{"compound": "clinoenstatite-type magnesium metagermanate", "system": "Pb_Mg (site 1 of 2), 8.33% Pb doping", "method": "DFT-HSE06", "calculated widest gap near the Fermi level [eV]": 3.005, "calculated gap between filled and empty levels [eV]": 3.005, "expt.": "undoped MgGeO3 (Pbca): optical gap = 5.68 eV (polycrystal, 295 K, diffuse reflectance)"}
{"compound": "yttrium vanadate", "space_group": "I4₁/amd, #141", "method": "DD-PBE0", "calculated widest gap near the Fermi level [eV]": 5.393, "calculated gap between filled and empty levels [eV]": 5.393, "expt.": "band gap = 3.8 eV"}
{"compound": "BeCdSe2", "space_group": "Pmn21", "system": "Au substituting for Be, 1 in 8", "method": "r²SCAN+D3(BJ)-ATM", "calculated widest gap near the Fermi level [eV]": 1.693, "calculated gap between filled and empty levels [eV]": 0.000}
{"compound": "Na4MgGe2Se6", "space_group": "C2", "method": "DFT-HSE06", "calculated widest gap near the Fermi level [eV]": 2.865, "calculated gap between filled and empty levels [eV]": 2.865, "expt.": "band gap = 2.53 eV"}
{"compound": "Ca₂HgI₄", "space_group": "R3̄m, #166", "method": "DFT-HSE06", "calculated widest gap near the Fermi level [eV]": 3.912, "calculated gap between filled and empty levels [eV]": 3.912}
{"compound": "KScSe₂", "space_group": "R3̄m, #166", "method": "DFT-PBEsol", "calculated widest gap near the Fermi level [eV]": 1.252, "calculated gap between filled and empty levels [eV]": 1.252}
{"compound": "Rb2HgC4N4", "space_group": "I41/amd", "method": "PBEsol+D3(BJ)", "calculated widest gap near the Fermi level [eV]": 6.204, "calculated gap between filled and empty levels [eV]": 6.204}
{"compound": "C-type lutetium disilicate", "method": "AM05", "calculated widest gap near the Fermi level [eV]": 4.769, "calculated gap between filled and empty levels [eV]": 4.769, "expt.": "optical gap = 7.15 eV (10 K, exciton peak in synchrotron VUV luminescence excitation)"}
{"compound": "LiFeO3", "space_group": "R-3", "system": "neutral Li-on-Fe antisite, 40-atom cell", "method": "HSE12s", "remark": "doubtful", "calculated widest gap near the Fermi level [eV]": 0.705}
{"compound": "Zn3S2Te", "space_group": "R3m", "system": "neutral Te vacancy, 24-atom cell", "method": "BLYP+D3(BJ)", "calculated widest gap near the Fermi level [eV]": 0.473, "calculated gap between filled and empty levels [eV]": 0.473}
{"compound": "Cu2Al2STe3", "space_group": "C2", "system": "Cl substituting for Te (site 1 of 2), 1 in 12", "method": "PBEsol+U", "calculated widest gap near the Fermi level [eV]": 1.232, "calculated gap between filled and empty levels [eV]": 0.000}
{"compound": "W₃MoS₆Se₂", "space_group": "Imm2, #44", "method": "HSE06+D3(BJ)", "calculated widest gap near the Fermi level [eV]": 1.230, "calculated gap between filled and empty levels [eV]": 1.230}
{"compound": "CsNaC₂", "space_group": "Pbcm, #57", "method": "optB86b-vdW", "calculated widest gap near the Fermi level [eV]": 3.278, "calculated gap between filled and empty levels [eV]": 3.278}
{"compound": "Ruddlesden-Popper Ba₂ZrO₄", "system": "Lu_Ba, sublattice concentration 1/10", "method": "DFT-HSE06", "remark": "doubtful: the k-mesh, or the interpolation on it, may be too coarse", "calculated widest gap near the Fermi level [eV]": 4.496, "net spin moment of the cell [μB]": 0.500, "largest spin moment on one atom [μB]": 0.046}
{"compound": "In3Ga2Al3As8", "space_group": "Cm", "system": "neutral Al-on-In antisite (site 2 of 3), 48-atom cell", "method": "DFT-HSE06", "calculated widest gap near the Fermi level [eV]": 1.029, "calculated gap between filled and empty levels [eV]": 1.029}
{"compound": "monoclinic gallium sesquisulfide", "space_group": "Cc, #9", "system": "Te_S (site 2 of 3), sublattice concentration 1/18", "method": "DFT-r2SCAN", "calculated widest gap near the Fermi level [eV]": 1.578, "calculated gap between filled and empty levels [eV]": 1.578, "expt.": "undoped Ga2S3 (Cc): band gap = 2.8 eV"}
{"compound": "Sn₂Ge₂STe₃", "space_group": "R3m, #160", "system": "neutral V_Te (next to 6 Ge), 32-atom host supercell", "method": "DD-PBE0", "calculated widest gap near the Fermi level [eV]": 0.496, "calculated gap between filled and empty levels [eV]": 0.496}
{"compound": "scandium orthoaluminate perovskite", "space_group": "Pnma, #62", "system": "H_O (site 1 of 2), sublattice concentration 1/24", "method": "SOGGA11", "calculated widest gap near the Fermi level [eV]": 4.744, "calculated gap between filled and empty levels [eV]": 0.000}
{"compound": "AgNi₂AsO₆", "space_group": "R3, #146", "system": "Pb_Ag, sublattice concentration 1/4", "method": "DFT-HSE06", "calculated widest gap near the Fermi level [eV]": 0.879, "calculated gap between filled and empty levels [eV]": 0.000, "net spin moment of the cell [μB]": 11, "largest spin moment on one atom [μB]": 1.747}
{"compound": "rhombohedral lanthanum aluminum oxide", "space_group": "R3̄c, #167", "system": "Br_O, sublattice concentration 1/24", "method": "DFT-HSE06", "calculated widest gap near the Fermi level [eV]": 3.867, "calculated gap between filled and empty levels [eV]": 0.000, "expt.": "undoped LaAlO3 (R-3c): band gap = 5.6 eV (single crystal, optical measurement)"}
{"compound": "TiGeO4", "space_group": "P21212", "method": "GW (G0W0 from r²SCAN)", "calculated widest gap near the Fermi level [eV]": 3.964, "calculated gap between filled and empty levels [eV]": 3.964}
{"compound": "Cu₂GaAlS₄", "space_group": "I4̄2m, #121", "system": "Br_S, sublattice concentration 1/16", "method": "DFT-HSE06", "calculated widest gap near the Fermi level [eV]": 1.812, "calculated gap between filled and empty levels [eV]": 0.000}
{"compound": "HgC4N2H4Br2", "space_group": "C2/m", "method": "M05-2X", "calculated widest gap near the Fermi level [eV]": 6.008, "calculated gap between filled and empty levels [eV]": 6.008}
{"compound": "tetragonal copper cadmium germanium selenide", "system": "Mn_Cd, sublattice concentration 1/4", "method": "DFT-HSE06", "calculated widest gap near the Fermi level [eV]": 0.867, "calculated gap between filled and empty levels [eV]": 0.867, "net spin moment of the cell [μB]": 5, "largest spin moment on one atom [μB]": 4.538, "expt.": "undoped Cu2CdGeSe4 (α, stannite type, I-42m): band gap = 1.2 eV"}
{"compound": "Ba₃GeO₅", "space_group": "P4̄3m, #215", "system": "Al_Ge, sublattice concentration 1/4", "method": "DFT-HSE06", "remark": "doubtful: the run may have ended in a false, metastable or unconverged electronic or spin state", "calculated widest gap near the Fermi level [eV]": 3.993}
{"compound": "TeO3", "space_group": "R-3c", "system": "Lu substituting for Te, 25% Lu", "method": "AM05", "calculated widest gap near the Fermi level [eV]": 1.106, "calculated gap between filled and empty levels [eV]": 0.000, "expt.": "undoped TeO3 (VF3-type rhombohedral (phase I, beta-TeO3), R-3c): band gap = 3.25 eV (powder)"}
{"compound": "ZrGe₂Si₃N₈", "space_group": "Cc, #9", "system": "neutral Geᵢ, 28-atom host supercell", "method": "DFT-HSE06", "calculated widest gap near the Fermi level [eV]": 2.295, "calculated gap between filled and empty levels [eV]": 1.281}
{"compound": "ilmenite-type zinc metasilicate", "space_group": "R3̄, #148", "system": "Ru_Si, sublattice concentration 1/8", "method": "r²SCAN0", "remark": "doubtful", "calculated widest gap near the Fermi level [eV]": 3.575}
{"compound": "Ga₅Al₃N₈", "space_group": "Pm, #6", "method": "DFT-HSE06", "calculated widest gap near the Fermi level [eV]": 3.891, "calculated gap between filled and empty levels [eV]": 3.891}
{"compound": "potassium hexafluoropalladate(IV)", "space_group": "P3̄m1, #164", "system": "neutral V_K, 27-atom host supercell", "method": "HISS", "calculated widest gap near the Fermi level [eV]": 4.616, "calculated gap between filled and empty levels [eV]": 0.000, "net spin moment of the cell [μB]": 1, "largest spin moment on one atom [μB]": 0.141}
{"compound": "Ag3PSe4", "space_group": "I-42m", "system": "Au substituting for Ag (site 1 of 2), 1 in 12", "method": "DFT-HSE06", "calculated widest gap near the Fermi level [eV]": 0.946, "calculated gap between filled and empty levels [eV]": 0.946}
{"compound": "KNa₂ScBr₆", "space_group": "R3, #146", "system": "neutral V_Na (site 2 of 2), 40-atom host supercell", "method": "DFT-PBEsol", "calculated widest gap near the Fermi level [eV]": 3.375, "calculated gap between filled and empty levels [eV]": 0.000}